Computed values

Q: What does HSE06@PBE give for Mo3WSeTe7 (space group P3m1) (uniaxial strain ∥ [11-20]: +3%)?
A: The calculated smallest direct gap is 1.032 eV.

Task: estimate the LAK result for Pt2SrBaO6 (space group P-6m2).
Answer: calculated smallest direct gap 2.421 eV

Measurements on unstrained GaN (2H, P63mc) find a band gap of 3.39 eV (300 K).
Q: What does WC give for wurtzite GaN (under biaxial strain of +1% in the (0001) plane, other dimensions fixed)?
A: The calculated smallest direct gap is 1.756 eV.

In the lab, unstrained Cs2SnBr3I3 (cubic, Fm-3m) shows a band gap of 1.43 eV.
Q: What does HSE06@PBE give for Cs2SnBr3I3 (space group R3m) (-2% biaxial strain in the (11-20) plane)?
A: The calculated smallest direct gap is 1.327 eV.

Task: estimate the mBJ result for WTiLi2O6 (space group R3) (uniaxial strain ∥ [0001]: +2.4%).
Answer: calculated smallest direct gap 3.795 eV

When unstrained TiCaO3 (orthorhombic perovskite, Pnma) is measured, the smallest direct gap is 3.5 eV (Gamma-Gamma, approximate).
Task: estimate the GW (G0W0@LDA) result for TiCaO3 (space group Pm-3m) (cell parameters taken from PbTiO3).
Answer: calculated smallest direct gap 3.875 eV

Experiment gives Li2CdGeSe4 (Pna21) a band gap of 2.5 eV (powder, diffuse reflectance).
Task: estimate the HSE03 result for Li2CdGeSe4 (space group I-42m).
Answer: calculated smallest direct gap 2.064 eV

Task: estimate the PBEsol0 result for NaBr2F (space group P4/mmm) (at 1.5 gigapascals).
Answer: calculated smallest direct gap 2.387 eV

Measurements on C (Fd-3m) find a smallest direct gap of 7.12 eV (diamond, natural diamond, onset of direct absorption, optical absorption).
Task: estimate the LDA result for C (space group Fd-3m).
Answer: calculated smallest direct gap 5.529 eV

Task: estimate the r2SCAN result for InNaTe2 (space group I4/mcm).
Answer: calculated smallest direct gap 1.105 eV

Task: estimate the HSE06 result for CdBeSeTe (space group P3m1).
Answer: calculated smallest direct gap 2.087 eV

Q: What does HSE06@PBE give for Mg3CdO4 (space group P3m1) (sheared by +3.6% between the [0001] and [11-20] axes)?
A: The calculated smallest direct gap is 2.564 eV.

Q: What does PBE give for ZrSi2N4 (space group R3m)?
A: The calculated smallest direct gap is 2.232 eV.

Q: What does HSE06@PBE give for SrBiO2I (space group Cmcm)?
A: The calculated smallest direct gap is 4.244 eV.

Q: What does LDA (VWN) give for Al4PAs3 (space group Pmm2)?
A: The calculated smallest direct gap is 1.323 eV.

Experiment gives unstrained HfO2 (monoclinic, P21/c) a smallest direct gap of 5.61 eV (powder, 300 K, diffuse reflectance).
Task: estimate the GW (G0W0@PBE) result for t-HfO2 (biaxial ε_∥ = +2.25%, (001) plane).
Answer: calculated smallest direct gap 6.071 eV

Task: estimate the PBEsol result for HgNa4P2 (space group R-3m).
Answer: calculated smallest direct gap 1.076 eV

Experiment gives WS2 (R3m) a smallest direct gap of 2.06 eV (3R, 77 K, A exciton transition energy, exciton binding not added).
Task: estimate the GFN1-xTB (tight binding) result for rhombohedral WS2.
Answer: calculated smallest direct gap 2.160 eV

Q: What does HSE06@PBE give for Li2Na2OSe (space group R-3m) (cell parameters taken from Na2Li2OTe)?
A: The calculated smallest direct gap is 2.002 eV.

Q: What does HSE06@PBE give for Ba2BiSbO6 (space group R-3) (+0.8% biaxial strain in the (10-10) plane)?
A: The calculated smallest direct gap is 4.050 eV.

Task: estimate the HSEsol result for NbTaSb2O10 (space group Pm).
Answer: calculated smallest direct gap 3.717 eV

Task: estimate the PBEsol result for Ga8P3As5 (space group P2) (-2.25% uniaxial strain along [100]).
Answer: calculated smallest direct gap 0.859 eV

Measurements on unstrained AlCuCl4 (P-42c) find an optical gap of 4.39 eV (powder, diffuse reflectance).
Task: estimate the HSE06 result for AlCuCl4 (space group P2/m) (uniaxial [100] strain of +2.4%, laterally clamped).
Answer: calculated smallest direct gap 3.649 eV

Task: estimate the PBE result for Sc2Zn2O5 (space group P63/mmc).
Answer: calculated smallest direct gap 2.459 eV